Computed values

| Crystal | Space group | System | Functional | Atomic volume [Å^3/atom] | experiment |
|---|---|---|---|---|---|
| L12 TiZn3 | - | - | SevenNet-l3i5 (machine-learned potential) | 15.1 | volume = 15.20 Å³/atom (diffraction) |
| brookite (TiO2) | - | -3% uniaxial strain along [010] | rigid-ion Morse (force field) | 10.7 | unstrained TiO2 (Pbca): volume = 10.72 Å³/atom (diffraction) |
| Zr2Pd5Zn5 | Cm | -1.6% biaxial strain in the (001) plane | PET-OMat-S (machine-learned potential) | 16.2 | - |
| CoCu | P-6m2 | - | GGA-PBE | 11.5 | - |